Simulation summary

Within r2SCAN, PbTi4O9 (C2) is found to have a calculated E$_{g}$ of 3.18 eV.
Ru2FeAl (Fm-3m) (-0.8% biaxial strain in the (110) plane) was studied in HISS (remark: not the ground state), where its calculated E$_{g}$ equals 0.00 eV.
Within vdW-DF-cx, CoMo$_{2}$Rh (P4/mmm) is found to have a calculated E$_{g}$ of 0.00 eV.
Within r²SCAN+rVV10, YNiPb (P63/mmc) is found to have a calculated E$_{g}$ of 0.00 eV.
GeNiSn$_{2}$Sr (I4mm) was studied in HISS, where its calculated E$_{g}$ equals 0.00 eV.
Al$_{2}$O$_{5}$Si (Cmcm) was studied in HISS, where its calculated E$_{g}$ equals 9.07 eV. Measurements on Al2O5Si (Pnma) find a band gap of 9.1 eV (single crystal, XPS valence edge plus core-level electron energy loss onset).
Within HSE06+D3(BJ), C$_{4}$H$_{8}$N$_{10}$O$_{8}$ (P$\bar{1}$) is found to have a calculated E$_{g}$ of 3.85 eV.
AlAs$_{2}$Ga$_{2}$N (P3m1) was studied in HSE06, where its calculated E$_{g}$ equals 0.00 eV.
Within HSE06, CuFeTa$_{2}$ (P4/mmm) is found to have a calculated E$_{g}$ of 0.00 eV.
C$_{2}$N$_{4}$Si (Pn$\bar{3}$m) (under biaxial strain of +1% in the (001) plane) was studied in HSE06, where its calculated E$_{g}$ equals 5.59 eV.
Within HSE06, As$_{3}$CsCu$_{2}$Mg$_{2}$ (Pmmm) is found to have a calculated E$_{g}$ of 0.00 eV.
Within HSE03, Al$_{3}$Ir (P6$_{3}$/mmc) is found to have a calculated E$_{g}$ of 0.00 eV.